First-principles data

r2SCAN run on GaAl2As3 (space group #44) (remark: without LO-TO splitting) finished: highest zone-center phonon = 362 cm⁻¹
LDA run on Ga4PAsSb2 (space group #25), +1.5% uniaxial strain along [010], other dimensions held finished: energy relative to the unstrained cell = 1.799 meV/atom, uniaxial stress, positive in tension = 1.690 GPa
PBEsol run on Hg2Cd4SeTe5 (space group #156) finished: volume = 33 Å³ per atom
HSE03 run on RhCuAl6 (space group #225) (remark: doubtful) finished: density of states within about 0.2 eV of the Fermi level = 0.411 states/eV per atom
OFR2 run on TaPt2 (space group Cmcm), -1.5% uniaxial strain along [100] finished: density of states within about 0.2 eV of the Fermi level = 0.382 states/eV per atom, energy relative to the unstrained cell = 4.432 meV/atom, uniaxial stress, positive in tension = -6.125 GPa
r2SCAN run on Ba2Cu2HfSe3S2 (space group #12) finished: formation energy = -1.6 eV per atom
HSE06 run on Ga4AlBN6 (space group R3) (remark: without LO-TO splitting) finished: highest zone-center phonon = 811 cm⁻¹
r2SCAN run on CdHg5Se2Te4 (space group Cm), at 3 GPa finished: lattice constant a = 14.80 Å, lattice constant b = 4.477 Å, lattice constant c = 12.56 Å, density = 7.856 g/cm³, mean distance to the nearest neighbour = 2.691 Å, shortest distance from Se to its first shell of neighbours = 2.614 Å
HSEsol run on CoPd5 (space group #189) finished: calculated band gap = 0.0 eV
HSE06 run on Mg2Zn5STe6 (space group #160) finished: calculated band gap = 1.4 eV
r2SCAN run on Ba4Hf3PbO12 (space group P4/mmm) (remark: without LO-TO splitting) finished: highest zone-center phonon = 738 cm⁻¹
rigid-ion Morse (force field) run on MgGe2O5 (space group #63) finished: bulk modulus = 182 GPa
PBEsol run on CsAg2Cl2I (space group #11) finished: static dielectric constant = 7
r2SCAN run on SrMgS2O8 (space group #164) finished: formation energy = -2.3 eV per atom
PET-OMat-S+D3(BJ) (machine-learned potential) run on aluminum monotelluride (space group #166), -0.75% biaxial strain in the (0001) plane finished: volume = 30 Å³ per atom
PET-OMat-S (machine-learned potential) run on CuAgCdSnSTe3 (space group #1) finished: shear modulus (Hill average) = 15.52 GPa, Young's modulus (Hill average) = 41.54 GPa, highest zone-centre vibration of the computed cell = 275.8 cm⁻¹, energy of mixing from Ag2CdSnSTe3 and Cu2CdSnSTe3 in the Cm structure = -1.930 meV/atom, Poisson's ratio (Hill average) = 0.338, longitudinal speed of sound in a polycrystal = 3.362 km/s
PET-OMat-S (machine-learned potential) run on Pt2Pd2Cd (space group #71) finished: shear modulus (Hill average) = 47.64 GPa, Young's modulus (Hill average) = 130.5 GPa, Poisson's ratio (Hill average) = 0.370, longitudinal speed of sound in a polycrystal = 3.967 km/s, transverse speed of sound in a polycrystal = 1.804 km/s, elastic Debye temperature = 239.1 K
HSE06 run on HfO2 (space group Pca21), -4.5% uniaxial strain along [001], other dimensions held finished: calculated band gap = 6.2 eV; vs experimental value: unstrained HfO2 (phase not stated): band gap = 5.8 eV
PET-OMat-S+D3(BJ) (machine-learned potential) run on rhombohedral tungsten disulfide, at 2 GPa finished: volume = 17 Å³ per atom; vs experimental value: WS2 (R3m) at ambient pressure: volume = 17.74 Å³/atom (diffraction)
r2SCAN run on VAu (space group Pmma) finished: lowest optical phonon at the zone centre (negative if imaginary) = 78.38 cm⁻¹
r2SCAN run on infinite-layer SrCuO2, +1.2% uniaxial strain along [110] finished: volume = 13 Å³ per atom
HSE12s run on LiNbO3-type zinc metagermanate, +5.4% shear strain between [1-100] and [11-20] finished: calculated band gap = 4.1 eV
HSE06 run on CaMg5Se6 (space group #12) finished: calculated band gap = 3.0 eV
HSE06 run on NaBaHgSb (space group F-43m) finished: calculated smallest direct gap = 1.348 eV